According to HSE06+BSE, KMgBO3 (C2/c) has a binding energy Eb of the lowest-energy direct exciton of 0.961 eV, a lowest bright exciton energy of 5.205 eV and a n_BSE(589 nm) of 1.696. According to HSE06+BSE, MgLaLuSiO6 (R3) (remark: doubtful) has a binding energy Eb of the lowest-energy direct exciton of 0.902 eV, a lowest bright exciton energy of 6.053 eV and a n_BSE(589 nm) of 2.064. According to HSE06+BSE, ordered Hf0.5Ti0.5O2 (P21/m) has a binding energy Eb of the lowest-energy direct exciton of 0.585 eV, a lowest bright exciton energy of 3.928 eV and a n_BSE(589 nm) of 2.450. In the lab, Hf0.5Ti0.5O2 (orthorhombic, Pbcn) shows a refractive index of 2.2 (film, at 550 nm, annealed, XPS Hf:Ti 0.38:0.62). At the HSE06+BSE level, B-Ta2O5 (C2/c) (at 6 GPa) shows a binding energy Eb of the lowest-energy direct exciton of 0.560 eV, a lowest bright exciton energy of 4.532 eV and a n_BSE(589 nm) of 2.421. As measured, Ta2O5 (phase not stated) at ambient pressure has a refractive index of 2.27 (at 488 nm). At the HSE06+BSE level, SrCaTi2O6 (Imm2) shows a binding energy Eb of the lowest-energy direct exciton of 0.425 eV and a n_BSE(589 nm) of 2.444. According to HSE06+BSE, rhombohedral KNbO3 (R3m) (+0.5% uniaxial strain along [1-100]) (remark: doubtful: the cells may differ in a second way, such as a distortion that only some of them made, so their differences needn't come from the stated change) has a binding energy Eb of the lowest-energy direct exciton of 0.594 eV and a lowest bright exciton energy of 4.021 eV. According to HSE06+BSE, WSc2Ba3O9 (P-3m1) has a binding energy Eb of the lowest-energy direct exciton of 0.732 eV and a n_BSE(589 nm) of 2.210. At the G0W0+BSE level, GeTiO4 (Cc) (biaxial ε∥ = +2%, (100) plane) (remark: doubtful: the cells may differ in a second way, such as a distortion that only some of them made, so their differences needn't come from the stated change) shows a binding energy Eb of the lowest-energy direct exciton of 2.037 eV and a lowest bright exciton energy of 5.222 eV. According to HSE06+BSE, PbCsCO3F (P-6m2) has a binding energy Eb of the lowest-energy direct exciton of 0.707 eV and a n_BSE(589 nm) of 2.024. At the HSE06+BSE level, CsAgHfF6 (P312) (+6.75% shear strain between [1-100] and [11-20]) shows a binding energy Eb of the lowest-energy direct exciton of 3.207 eV. At the HSE06+BSE level, NbInO4 (Pnc2) (biaxial ε∥ = +2.4%, (001) plane) shows a binding energy Eb of the lowest-energy direct exciton of 0.472 eV and a n_BSE(589 nm) of 2.359. At the HSE06+BSE level, LaLiS2 (R3m) (remark: doubtful) shows a binding energy Eb of the lowest-energy direct exciton of 0.364 eV, a lowest bright exciton energy of 2.858 eV and a n_BSE(589 nm) of 2.626. At the HSE06+BSE level, GeAl2O4 (Ama2) shows a binding energy Eb of the lowest-energy direct exciton of 0.857 eV, a lowest bright exciton energy of 4.558 eV and a n_BSE(589 nm) of 1.953. According to HSE06+BSE, NbGaBa2O6 (Fm-3m) (+3% (111) biaxial strain, out-of-plane dimension fixed) has a binding energy Eb of the lowest-energy direct exciton of 0.766 eV and a n_BSE(589 nm) of 2.302. At the HSE06+BSE level, Ta2YLaO8 (P2) (biaxial ε∥ = +1.2%, (001) plane) (remark: doubtful) shows a binding energy Eb of the lowest-energy direct exciton of 1.004 eV and a n_BSE(589 nm) of 2.173. According to G0W0+BSE, β-SeO2 (Pmc21) (biaxial ε∥ = -1.6%, (001) plane) has a binding energy Eb of the lowest-energy direct exciton of 1.126 eV, a lowest bright exciton energy of 4.790 eV and a n_BSE(589 nm) of 2.130. When unstrained SeO2 (P42/mbc) is measured, the refractive index is 1.76 (at 589 nm). According to HSE06+BSE, NaBO2 (Cmc21) (-3% uniaxial strain along [010]) has a binding energy Eb of the lowest-energy direct exciton of 1.373 eV, a lowest bright exciton energy of 4.420 eV and a n_BSE(589 nm) of 1.579. In the lab, unstrained NaBO2 (R-3c) shows a refractive index of 1.57 (at 589 nm, middle principal value). At the HSE06+BSE level, Sr3BAsO3 (P63/mmc) shows a binding energy Eb of the lowest-energy direct exciton of 0.565 eV and a lowest bright exciton energy of 2.519 eV. According to HSE06+BSE, GeSe2O6 (P21/c) (+1% (100) biaxial strain, out-of-plane dimension fixed) has a binding energy Eb of the lowest-energy direct exciton of 0.826 eV, a lowest bright exciton energy of 4.997 eV and a n_BSE(589 nm) of 1.951. According to HSE06+BSE, SrS2 (I4/mcm) has a binding energy Eb of the lowest-energy direct exciton of 0.462 eV and a n_BSE(589 nm) of 2.454. At the HSE06+BSE level, CdCaF4 (Pmmn) (periodic 2/2 multilayer) shows a binding energy Eb of the lowest-energy direct exciton of 1.238 eV, a lowest bright exciton energy of 5.498 eV and a n_BSE(589 nm) of 1.607. According to HSE06+BSE, rhombohedral CuScO2 has a binding energy Eb of the lowest-energy direct exciton of 0.314 eV, a lowest bright exciton energy of 3.463 eV and a n_BSE(589 nm) of 2.429. In experiments on it, the exciton binding is 0.38 eV (the top of a reported range from 0.3 eV). At the HSE06+BSE level, VAlO4 (F-43m) shows a binding energy Eb of the lowest-energy direct exciton of 2.836 eV and a lowest bright exciton energy of 2.785 eV. At the HSE06+BSE level, BeCsBrCl2 (Cc) shows a binding energy Eb of the lowest-energy direct exciton of 0.864 eV, a lowest bright exciton energy of 5.601 eV and a n_BSE(589 nm) of 1.774.